Calculations on Ag substituting for Pt (next to 2 Co, 2 Pt and 6 Si) in CoPt2NiSi4 in Pm (under +0.5% of biaxial strain in the (001) plane (on the ordered crystal's own axes), 25% Ag) with DFT-LDA yield a DOS within ~0.4 eV of E_F of 0.304 states/eV per atom.
Calculations on the (100) surface of Zn5S3Se2 in C2 (17.3 Å film) with HSEsol yield a calculated smallest valence-to-conduction band gap at the same k-point of 2.285 eV.
Calculations on MoPt2-type VPt₂(001) (8.4 Å film) with DFT (r2SCAN) yield a DOS within ~0.2 eV of E_F of 1.248 states/eV per atom.
Calculations on Ni₃Sn₄ intermetallic in C2/m, no. 12 with DFT (PBEsol) yield a DOS within ~0.2 eV of E_F of 0.406 states/eV per atom.
Calculations on Ge substituting for N (site 1 of 2) in β-Si3N4 in P63/m (1 in 16) with SevenNet-0 (machine-learned potential) yield a substitutional energy of 7.43 eV.
Calculations on a neutral germanium vacancy in ordered MgGe₀.₅Si₀.₅O₃ in R3, no. 146 (40-atom cell) with DFT (r2SCAN) yield a total spin moment m_s of the cell of 4 μB and a maximum spin magnetic moment on a single atom of 0.534 μB.
With DFT-LDA, we obtain for Ge₅Si₂C(112̄0) in P3m1, no. 156 (3.8 Å film) an E_vac − E_VBM of 5.00 eV.
With DFT (PBEsol), we obtain for a neutral lithium vacancy in LiRuIn₂ intermetallic in Fm3̄m, no. 225 (32-atom cell) a mean radial shift ⟨Δr⟩ of the defect's first neighbours (negative if inward) of -0.107 angstrom and a largest atomic shift in the host crystal of 0.107 angstrom.
With MACE-MPA-0+D3(BJ) (machine-learned potential), we obtain for indium gallium aluminum antimonide (In₂Ga₃AlSb₆) in Cm, no. 8 an aggregate shear-wave velocity V_S of 2.074 km s⁻¹ and a Debye temperature from elastic constants of 220.8 K.
With PBE+D3(BJ), we obtain for Si₂CGe(112̄0) in P3m1, no. 156 (5.2 Å film) a DOS within ~0.2 eV of E_F of 0.481 states/eV per atom.
Calculations on a (110)-oriented film of LaCu₂In intermetallic (about 7 Å thick, with Pd for the outermost In) with revPBE yield a DOS within ~0.2 eV of E_F of 0.485 states/eV per atom.
With DFT (PBEsol), we obtain for Ga2Al2As3P in Fmm2 a density of 4.210 g/cm^3, an average nearest-neighbour interatomic distance of 2.404 angstrom, a lattice constant a of 7.945 angstrom, a b of 7.947 angstrom, a c of 11.22 angstrom and a mean nearest-neighbour (NN) distance of phosphorus for a coordination number of 4 of 2.376 angstrom.
Calculations on cadmium zinc selenide (CdZn₂Se₃) in P3m1, no. 156 with HSE06@PBE yield a calculated smallest valence-to-conduction band gap at the same k-point of 1.891 eV.
With DFT (PBEsol), we obtain for an aluminum-on-silicon substitution (site 1 of 2) in ordered Ge₀.₂₅Si₀.₇₅O₂ in C2, no. 5 (1 in 6) a substitutional energy of 2.74 eV.
With DFT (PBEsol), we obtain for HfTa2Ge6 in C222 a DOS within ~0.2 eV of E_F of 0.245 states/eV per atom.
With rev-vdW-DF2, we obtain for TaMoSTe3 in P3m1 (remark: doubtful) a DOS within ~0.4 eV of E_F of 0.495 states/eV per atom.
Calculations on collapsed tetragonal CaFe₂As₂(100) in I4/mmm, no. 139 (7.9 Å film) with DFT (PBEsol) (remark: doubtful) yield an average nearest-neighbour interatomic distance of 2.415 angstrom, a z_max − z_min of the slab's atomic positions of 6.198 angstrom and a separation of the closest pair of atoms of 2.237 angstrom.
Calculations on CrCS in Pmn21 with DFT-LDA (remark: without LO-TO splitting) yield a highest-frequency Γ mode without LO–TO splitting of 852 1/cm.
Calculations on a neutral tungsten vacancy in tantalum tungsten silicide (TaWSi₄) in C2/m, no. 12 (36-atom cell, from the pure elements) with DFT (r2SCAN) (remark: doubtful: it includes the strain energy of another functional's geometry) yield a ΔE_f of 4.10 eV.
With DFT (PBEsol), we obtain for a (001) slab of indium antimonide (InSb) in Pa3̄, no. 205 (4.0 Å film) a specific surface energy of 0.31 J/m².
With HSE06@PBE, we obtain for ordered Mg₀.₄Zn₀.₆O in Imm2, no. 44 a calculated largest gap near E_F of 3.399 eV and a calculated occupied-unoccupied gap of 3.399 eV. Measurements on Mg0.4Zn0.6O (alloy, wurtzite, P63mc) find an optical gap of 4.35 eV (film, 298 K, direct-gap plot, excitonic edge, barrier layer, optical transmittance).
With DFT (PBE), we obtain for a (100) slab of molybdenum arsenide (MoAs₂) in C2/m, no. 12 (15.8 Å film) a DOS within ~0.2 eV of E_F of 0.513 states/eV per atom.
With optB86b-vdW, we obtain for a 2D form of ordered W₀.₅Mo₀.₅Se₂ in Pmma, no. 51 (1 layer) a calculated bandgap of 1.52 eV. Experimentally, W0.5Mo0.5Se2 (monolayer, P63/mmc) has an optical gap of 1.63 eV (monolayer, 12 K, photoluminescence).
With DFT (PBEsol), we obtain for the (010) surface of orthorhombic PtSi in Pnma (5.5 Å film) a specific surface energy of 1.84 J/m².